| Crystal | Space group | Case | Method | Result |
|---|---|---|---|---|
| Zn4TiGe2SiN8 | P2 | - | a hybrid's calculation of manganese's light (HSE06 ΔSCF on r²SCAN+U's structure, scaled to measurement) | Mn²⁺ photoluminescence (PL) energy 1.8 eV |
| Te3S2O15 | P2_1/m | - | r²SCAN+D4 | theoretical bandgap energy 1.2 eV |
| SrCa3Mn8O16 | Pm | - | HSE06 | theoretical Eg (direct) 3.19 eV; ρ_calc 4.86 g/cm³; E_hull (compound itself excluded from the hull) 48 meV/atom |
| PtAg2(201) | C2/m | - | r²SCAN+rVV10 | WF 4.4 eV |
| Cu2BeSiSe2S2 | P1 | - | HSE06 | theoretical Eg (direct) 2.76 eV; ρ_calc 4.39 g/cm³; E_hull (compound itself excluded from the hull) 9 meV/atom |
| Ni3PdPt6B | Cmcm | - | r2SCAN | largest site-resolved magnetic moment 1.05 μB; volume magnetization μ0M 0.33 T; Fermi-level spin polarization magnitude 41 %; energy of the lowest non-ferromagnetic order relative to the ferromagnetic state 10 meV per magnetic atom |
| WMoAs4Te4 | Pmma | - | HSE06 | theoretical bandgap energy 1.0 eV |
| AcO(01-13) | P-3m1 | - | r²SCAN+rVV10 | surface energy 0.8 J/m2 |
| Co2OsGe4Te2 | P21/c | (30-2) surface, no spin | r2SCAN | surface energy 1.0 J/m2 |
| SnGe6Si | R3m | - | the study of doping limits (r²SCAN, against HSE06's band edges) | depth of the n-type pinning level below the bottom of the conduction band -0.62 eV |
| ZrNi4P2 | P4_2/mnm | - | r2SCAN | net magnetic moment μ 0.0 μB per atom |
| Sc2WO6 | C2/c | - | HSE06 | theoretical bandgap energy 4.0 eV |
| NaBeAs | P4/nmm | - | r2SCAN | net magnetic moment μ 0.0 μB per atom |
| Li2BeGeTe4 | I-4 | - | r²SCAN+rVV10 | modulus of rigidity (G) 15 GPa; Young's modulus E 39 GPa |
| Pa3AsN4 | Cmcm | - | r2SCAN | mean atomic volume 17 Å³/atom |
| PaNTe(001) | P4/nmm | - | r2SCAN | ionization energy 5.5 eV |